{"formula": "intermetallic Pt2AgGa2", "sg": "P4/mbm", "case": "(100) face, thickness t = 7.4 Å", "xc": "hybrid DFT (HSE06)", "calculated band-gap energy [eV]": 0.00}
{"formula": "intermetallic LaScGa2", "sg": "Fm-3m", "case": "(110) face, thickness t = 7.5 Å", "xc": "HISS", "calculated band-gap energy [eV]": 0.00}
{"formula": "InAlS3", "sg": "C2/m", "case": "sheet, 1 layer", "xc": "HISS+SOC", "calculated band-gap energy [eV]": 3.24}
{"formula": "PbHg3Se4", "sg": "I-42m", "xc": "DFT-PBEsol", "calculated band-gap energy [eV]": 0.52}
{"formula": "intermetallic LaAg2Al2", "sg": "Fmmm", "xc": "hybrid DFT (HSE06)", "calculated band-gap energy [eV]": 0.00}
{"formula": "Ca3InGa", "sg": "Cmcm", "case": "(001) surface, 7.9 Å film", "xc": "HSEsol", "calculated band-gap energy [eV]": 0.00}
{"formula": "hafnium niobium tin sulfide (HfNbSnS6)", "sg": "P312", "case": "two-dimensional crystal, number of layers: 2", "xc": "HSE06+D3(BJ)", "calculated band-gap energy [eV]": 0.00}
{"formula": "ZrTiSiGeTe2", "sg": "Pmm2", "xc": "SOGGA", "calculated band-gap energy [eV]": 0.00}
{"formula": "BiSe2Cl4", "sg": "P-1", "xc": "GW (G0W0 from r2SCAN)", "calculated band-gap energy [eV]": 2.59}
{"formula": "intermetallic Y3Co2Ni", "sg": "P4/mmm", "xc": "HSE12s", "calculated band-gap energy [eV]": 0.00}
{"formula": "PbO2", "sg": "Pnma", "case": "(001) surface, 11.3 Å film", "xc": "AM05", "calculated band-gap energy [eV]": 0.16, "observed": "bulk PbO2 (β, P42/mnm): optical gap 1.7 eV"}
{"formula": "intermetallic La2CoRh3Pt6", "sg": "C2/m", "xc": "hybrid DFT (HSE06)", "remark": "not the ground state", "calculated band-gap energy [eV]": 0.00}
{"formula": "magnesium zinc oxide (MgZn3O4)", "sg": "Pmmm", "xc": "HSE03", "calculated band-gap energy [eV]": 2.85, "observed": "MgZn3O4 (alloy, P63mc): band gap 3.83 eV (film, optical absorption)"}
{"formula": "intermetallic Co3Al4", "sg": "R3m", "case": "(11-20) face, thickness t = 5.4 Å", "xc": "HISS", "calculated band-gap energy [eV]": 0.00}
{"formula": "intermetallic MgZr3Ti2", "sg": "P4/mmm", "case": "(110) face, thickness t = 8.5 Å", "xc": "DFT (r2SCAN)", "calculated band-gap energy [eV]": 0.00}
{"formula": "CaMg2SbAs", "sg": "P3m1", "xc": "GW (G0W0 from HSE06)", "calculated band-gap energy [eV]": 1.84}
{"formula": "intermetallic AuSn", "sg": "Pnma", "case": "(110) face, thickness t = 9.9 Å", "xc": "hybrid DFT (HSE06)", "calculated band-gap energy [eV]": 0.00, "observed": "bulk AuSn (B8_1, P63/mmc): band gap 0 eV (a metal, no gap)"}
{"formula": "titanium cobalt germanide (TiCo4Ge6)", "case": "(100)-oriented film, ca. 9 Å thick, in the ordered crystal's own setting, outermost Co sites occupied by Ir", "xc": "hybrid DFT (HSE06)", "calculated band-gap energy [eV]": 0.00}
{"formula": "scandium indium nitride (ScInN2)", "sg": "P3m1", "xc": "N12", "calculated band-gap energy [eV]": 1.29}
{"formula": "Mn2Co2SiGe", "sg": "P-6m2", "xc": "vdW-DF2", "calculated band-gap energy [eV]": 0.00}
{"formula": "TiAuTl", "sg": "F-43m", "xc": "vdW-DF-cx", "calculated band-gap energy [eV]": 0.33}
{"formula": "intermetallic Co3PtCu3", "sg": "R3m", "case": "(11-20) face, thickness t = 3.8 Å", "xc": "DFT-PBEsol", "calculated band-gap energy [eV]": 0.00}
{"formula": "intermetallic Pd4In3Al", "sg": "P4/mmm", "case": "(110) face, thickness t = 11.1 Å", "xc": "HSE12", "calculated band-gap energy [eV]": 0.00}
{"formula": "intermetallic Ti2Ta2NbRu5", "sg": "P4/mmm", "xc": "hybrid DFT (HSE06)", "calculated band-gap energy [eV]": 0.00}